First-principles data

Formula  Space group  System  Method  Remark  Result  experiment
Ca12Sn3SiO4  P4/mmm  -  DFT-HSE06  -  calculated electronic band gap 0.43 eV  -
V2W  Fd-3m  neutral vanadium-on-tungsten antisite, 24-site supercell  DFT (LDA)  -  mean density of states in a window of roughly ±0.4 eV centred on EF 0.634 states/eV per atom  -
Al2Pt3  P63/mmc  (0001)-oriented surface, 6.5-Å-thick slab  SOGGA  doubtful  workfunction 4.85 eV  -
MgCd2HgSe4  I-42m  -  DFT-PBEsol  -  hole effective mass mh* harmonically averaged over directions 0.179 m_0; Hill shear modulus 14.85 GPa; VRH Young's modulus 40.58 GPa; elastic stiffness constant C11 61.33 GPa; elastic stiffness constant C12 44.85 GPa; elastic stiffness constant C13 45.19 GPa  -
Cs2Al2P2S  C2/m  -  TM  -  calculated electronic band gap 1.85 eV  -
As2In5P2Sb  P1  -  GFN1-xTB (tight binding)  -  bulk elastic modulus 56 GPa  -
PtTe2  C2/m  -  r2SCAN+D3(BJ)  -  volume per atom 26.9 A^3/atom  PtTe2 (P-3m1): volume 24.43 Å³/atom (diffraction)
CN4Ta5  P-6m2  neutral vacancy on the tantalum sublattice (V_Ta) (site 1 of 3), 40-atom host supercell, chemical potentials taken from the elemental phases  DFT-PBEsol  -  E_f 4.32 eV  -
Cd5STe4  Imm2  (100) surface, 6.7 Å film  DFT-PBEsol  -  calculated Eg^dir 1.549 eV  -
Rb3LuF6  C2/m  -  DFT-PBEsol  -  CBM effective mass 0.52 m_0  -
Al2B4FeMn3  Cm  -  DFT-r2SCAN  doubtful  formation enthalpy -0.35 eV per atom  -
C3NTi3V  Cm  -  DFT-HSE06  -  mean density of states in a window of roughly ±0.4 eV centred on EF 0.255 states/eV per atom  -
kyanite (Al2O5Si)  -  substitutional beryllium on the silicon site (Be_Si) (site 1 of 2), 1/4 substitution  DFT-r2SCAN  -  substitutional energy 6.22 eV  -
IrWO5  Amm2  -  DFT-HSE06  -  mean density of states in a window of roughly ±0.4 eV centred on EF 0.194 states/eV per atom  -
AsKNa2S4  I-42m  neutral vacancy on the arsenic sublattice (V_As), 32-atom host supercell, chemical potentials taken from the elemental phases  r2SCAN+D3(BJ)-ATM  -  E_f 5.37 eV  -
Mo2Ta5  -  (001) film, slab thickness ca. 14 Å, Miller indices {310} in the underlying cubic lattice, Nb substitution at the outermost Ta positions  DFT-HSE06  -  workfunction 3.56 eV  -
Ir3Ga2Al  P4/mmm  Sn substituting for Ga, 1 in 8  DFT-HSE06  doubtful: the average over energy may be far from the value at the Fermi level itself, and can even change the other way  mean density of states in a window of roughly ±0.4 eV centred on EF 0.211 states/eV per atom  -
C2GeSi3  Cm  (010)-oriented surface, 7.8-Å-thick slab  PET-MAD-S 1.6 (machine-learned potential)  -  surface energy 1.47 J/m^2  -
BiIn5Mg2  Pbam  (100)-oriented surface, 10.2-Å-thick slab  DFT-PBEsol  doubtful: the cells may differ in a second way, such as a distortion that only some of them made, so their differences needn't come from the stated change  workfunction 3.89 eV  -
In5N6Sc  P31m  substitutional carbon on the nitrogen site (C_N) (site 2 of 3), 1/18 substitution  DFT-r2SCAN  -  substitutional energy 3.46 eV  -
NiO2  -  Cl substituting for O in a sheet, 1 in 24  DFT-HSE06  doubtful  E_vac − E_CBM 6.78 eV  -
Co2In3Zr3  P31m  neutral nitrogen interstitial (N_i), 24-atom host supercell, chemical potentials taken from the elemental phases  GAM  doubtful: it includes the strain energy of another functional's geometry  E_f -0.09 eV  -
LaAg4Sn  F-43m  neutral Sn-on-Ag antisite, 24-atom cell  DFT-PBEsol  -  mean density of states in a window of roughly ±0.4 eV centred on EF 0.500 states/eV per atom  -
W3Mo  I4/mmm  (100) surface, 11.1 Å film  DFT-PBEsol  -  mean density of states in a window of roughly ±0.2 eV centred on EF 0.741 states/eV per atom  -